DFT results

In$_{2}$BSb$_{3}$ in No. 119 by PBEsol => near-Fermi-level density of states (DOS, window half-width ≈ 0.4 eV) 0.177 states/eV per atom
Co3N in P6322, Se substituting for N, 1 in 6 by HSE06 (remark: doubtful: the cell isn't fully relaxed) => substitution energy -0.20 eV
scheelite-type scandium orthovanadate, Ti$_{V}$ defect, 1 in 8 by r2SCAN => net magnetic moment of the simulation cell (spin only) 1 μB, largest local spin magnetic moment μ$_{spin}$ 0.119 μB
Na4NpO5 in I4/m, Cl substituting for O (6-fold site), 1 in 15 by r2SCAN (remark: doubtful: the cell isn't fully relaxed) => net magnetic moment of the simulation cell (spin only) 4 μB, largest local spin magnetic moment μ$_{spin}$ 1.724 μB
chalcopyrite copper aluminium ditelluride by r2SCAN => a-axis lattice constant 6.068 Å, c-axis lattice parameter 11.92 Å; vs measured: a = 5.976, c = 11.8 Å (chalcopyrite, 298 K)
Ti$_{3}$Ta$_{2}$Ru$_{4}$Co in No. 99, (1 1 0) face, 6.4 Å film by HISS (remark: doubtful: it includes the strain energy of another functional's geometry) => surface energy σ 2.65 J m⁻²
CdMg$_{3}$ZnO$_{5}$ in No. 1 by r2SCAN => cell volume per atom 12.6 Å³/atom
fluorite ceric oxide by r2SCANh => theoretical band gap E$_{g}$ 3.06 eV; vs measured: band gap 3.15 eV
monoclinic GeO2 in P21/c by r2SCAN+rVV10 => theoretical E$_{g}$^dir 2.953 eV; vs measured: GeO2 (rutile, P42/mnm): band gap 4.6 eV (single crystal, spectroscopic ellipsometry)
Sr5Si2Bi in I4/mcm, neutral Si vacancy, 32-atom cell, from the pure elements by PBEsol (remark: doubtful: it relaxed to a cell whose proportions differ from the given one's by over 8%) => defect formation energy 2.05 eV
TaIr3 in R-3m, (0001) surface, 4.5 Å film by SevenNet-0 (machine-learned potential) => surface energy σ 1.61 J m⁻²
SiC2N4 in Pn-3m, W substituting for Si, 1 in 8 by PBEsol => a-axis lattice constant 6.731 Å, mean dopant-site bond length (CN = 4) 1.900 Å, per-atom volume change ΔV/V$_{0}$ 2.819 %
titanium trialuminide, (111)-oriented film, about 11 Å thick, with Co for the outermost Al by HSE06 => theoretical band gap E$_{g}$ 0.00 eV
Ti$_{3}$Cu$_{2}$Ga in No. 123 by PET-MAD-S 1.6 (machine-learned potential) => lowest zone-center optical phonon frequency (negative if imaginary) 100.5 cm⁻¹
eta-AuSn4 in Ccce, (010) surface, 17.6 Å film by LDA => theoretical band gap E$_{g}$ 0.00 eV
Cs2NaCrF6 in Fm-3m by r2SCAN => net magnetization 0.30 μ_B/atom